[DFT (PBEsol)] Mg4SSe3 in Pmmm: density = 3.894 g/cm3, mean nearest-neighbour distance = 2.666 Å, unit-cell parameter a = 3.804 Å, cell length b = 5.387 Å, c = 7.619 Å, ⟨d_NN⟩ (Mg site, 6-fold coordination) = 2.693 Å
[hybrid DFT (HSE06)] CsAuMnTe2 in Cmme (remark: not the ground state): density = 5.817 g/cm3, mean nearest-neighbour distance = 2.915 Å, unit-cell parameter a = 6.923 Å, cell length b = 15.31 Å, c = 6.893 Å, ⟨d_NN⟩ (Mn site, 4-fold coordination) = 2.803 Å
[DFT (r2SCAN)] TiIrRhAl6 in P4mm: density = 5.297 g/cm3, mean nearest-neighbour distance = 2.546 Å, unit-cell parameter a = 4.281 Å, c = 8.638 Å, ⟨d_NN⟩ (Rh site, 10-fold coordination) = 2.617 Å
[hybrid DFT (HSE06)] SrO3 in Aea2: density = 3.885 g/cm3, mean nearest-neighbour distance = 1.709 Å, unit-cell parameter a = 6.080 Å, cell length b = 6.407 Å, c = 5.952 Å, ⟨d_NN⟩ (Sr site, 12-fold coordination) = 2.813 Å
[DFT (r2SCAN)] Mo2VC in P63/mmc: density = 8.036 g/cm3, mean nearest-neighbour distance = 2.279 Å, unit-cell parameter a = 2.984 Å, c = 13.66 Å, ⟨d_NN⟩ (Mo site, 3-fold coordination) = 2.107 Å
[DFT (r2SCAN)] Sc6InAgZn4 in I4/mmm: density = 5.382 g/cm3, mean nearest-neighbour distance = 2.904 Å, unit-cell parameter a = 4.765 Å, c = 20.49 Å, average first-shell bond length around the Sc site = 3.091 Å
[DFT (r2SCAN)] ScGa5N6 in Cm: density = 5.570 g/cm3, mean nearest-neighbour distance = 1.956 Å, unit-cell parameter a = 5.583 Å, cell length b = 9.694 Å, c = 5.580 Å, lattice angle β of the conventional cell = 109.5 deg
[DFT (r2SCAN)] Zr4Nb4AlGa3 in Amm2: density = 7.073 g/cm3, mean nearest-neighbour distance = 2.787 Å, unit-cell parameter a = 5.470 Å, cell length b = 5.468 Å, c = 15.27 Å, average distance between Ga and its 9 nearest neighbours = 2.821 Å
[DFT (r2SCAN)] CaYB4 in P6/mmm: density = 3.896 g/cm3, mean nearest-neighbour distance = 2.173 Å, unit-cell parameter a = 3.278 Å, c = 7.888 Å, ⟨d_NN⟩ (Y site, 12-fold coordination) = 2.688 Å
[DFT (r2SCAN)] HfTi2Fe in Immm: density = 8.498 g/cm3, mean nearest-neighbour distance = 2.587 Å, unit-cell parameter a = 3.070 Å, cell length b = 4.525 Å, c = 9.286 Å, ⟨d_NN⟩ (Fe site, 8-fold coordination) = 2.636 Å
[DFT (r2SCAN)] Sr3GeN3 in R-3: density = 4.732 g/cm3, mean nearest-neighbour distance = 2.200 Å, unit-cell parameter a = 9.676 Å, c = 9.802 Å, ⟨d_NN⟩ (Sr site, 4-fold coordination) = 2.613 Å [observed: a = 9.665 Å (single crystal, single-crystal X-ray diffraction)]
[DFT (r2SCAN)] Hf2N2O in I4/mmm: density = 7.767 g/cm3, mean nearest-neighbour distance = 2.016 Å, unit-cell parameter a = 3.981 Å, c = 10.82 Å, ⟨d_NN⟩ (Hf site, 5-fold coordination) = 2.094 Å